First-principles data

Calculations on TiNb₂C₂ in R3̄m, no. 166 with r²SCAN yield a density of 6.83 g/cm³, an energy above competing phases of -14 meV/atom, a cohesive energy of 7.32 eV/atom and a states at Fermi level of 0.23 per eV per atom.
With r2SCAN+rVV10, we obtain for GaTi₄Ge₂SbO₁₆ in Pmma, no. 51 a bulk modulus of 226 GPa.
With r²SCAN, we obtain for RbSr₂Th₂Ti₄VO₁₆ in P2₁/c, no. 14 a formation energy of -3.4 eV per atom.
With r2SCAN+rVV10, we obtain for In in Cmcm a volume of 26 Å³ per atom. As measured, In (I4/mmm) has a volume of 25.49 Å³/atom (diffraction).